crystal; symmetry; case; measured; theory; remark; result
GeO2; P-31m; -; "GeO2 (phase not stated): density = 4.228 g/cm³ (298 K); GeO2 (rutile, P42/mnm): band gap = 4.68 eV (10 K, optical absorption)"; hybrid DFT (HSE06); -; "theoretical least direct gap 3.21 eV; density 6.37 g/cm³"
MoSi2-type Ti2Pd; I4/mmm; -; -; r²SCAN, for the best-conducting or the mean polarisation; above a zero of ε1 at 0.67 eV that is too damped to count; energy of the lowest plasmon for the best-conducting or the mean polarisation 11.07 eV
Tl2InBr2Cl; P-3m1; -; -; DFT (r2SCAN); -; electronic permittivity 5.98
rhombohedral scandium zinc germanide (Sc₂Zn₃Ge); R3̄m, #166; -; -; DFT-PBEsol; -; volume 16.3 Å³ per atom
monoclinic lanthanum copper selenide (LaCuSe₂); P2₁/c, #14; temperature: 300; -; r²SCAN+rVV10; -; "lattice thermal conductivity in its best direction at 300 K by the Boltzmann equation in r2SCAN 1.80 W/(m K); lattice thermal conductivity in its worst direction at 300 K by the Boltzmann equation in r2SCAN 1.39 W/(m K); ratio of the best direction's lattice thermal conductivity to the worst's at 300 K by the Boltzmann equation in r2SCAN 1.30; mean lattice thermal conductivity with one isotope of each element at 300 K by the Boltzmann equation in r2SCAN 1.56 W/(m K); mean width of the phonons, as a share of their frequency, in r2SCAN with dispersion forces at 300 K 5.0 %; share of the lattice thermal conductivity that is tunnelling between modes in r2SCAN with dispersion forces at 300 K 14 %"
orthorhombic lutetium orthophosphate; Cmcm, #63; -; LuPO4 (I41/amd): highest zone-centre phonon = 1067 cm⁻¹ (295 K, micro-Raman); PBEsol, harmonic; -; "lowest optical phonon at Γ (negative if imaginary) by PBEsol 54 cm⁻¹; highest phonon at Γ without the LO shift by PBEsol 1072 cm⁻¹; lowest phonon among the waves that double the cell (negative if imaginary) by PBEsol 41 cm⁻¹; most imaginary phonon (negative, or 0 if there is none) by PBEsol 0 cm⁻¹; top of the phonon spectrum by PBEsol 1163 cm⁻¹; mean phonon frequency by PBEsol 465 cm⁻¹"
L10 ZnPd; P4/mmm, #123; -; -; DFT (r2SCAN); -; "phonon-limited resistivity at 300 K along the best direction in r2SCAN 2.70 μΩ cm; ratio of the highest to the lowest resistivity by direction in r2SCAN 1.85; phonon-limited resistivity at 77 K by Ziman's formula in r2SCAN 0.71 μΩ cm; rise of the phonon-limited resistivity with temperature at 300 K in r2SCAN 0.35 % per K; Drude lifetime of the electrons at 300 K 22.8 fs; plasma energy in r2SCAN 7.43 eV"
rhombohedral thallium indium chloride (Tl₃InCl₄); R3̄m, #166; -; -; DFT (r2SCAN); -; electronic permittivity 5.47
BaHfSeS2; Pnma; -; -; DFT (r2SCAN); -; "hole mass in the lightest direction 0.60 mₑ; hole mass in the heaviest direction 2.27 mₑ; density-of-states mass of the holes 2.66 mₑ; holes' distance to the next band at their edge 0.12 eV; holes' least distance to the next band, among the states near their edge 0.00 eV; distance from the holes' edge to the other spin's 0.00 eV"
hexagonal CaNaBO₃; P6₃/m, #176; -; -; hybrid DFT (HSE06); -; theoretical band gap 5.05 eV
hexagonal intermetallic HfBe₂; P6₃/mmc, #194; -; -; DFT-PBEsol; -; "logarithmic mean energy of the phonons that couple 25.3 meV; product of λ and the phonons' mean square energy 392 meV²"
B2 AlSc; -; -; -; r²SCAN+rVV10; -; energy of formation -0.48 eV per atom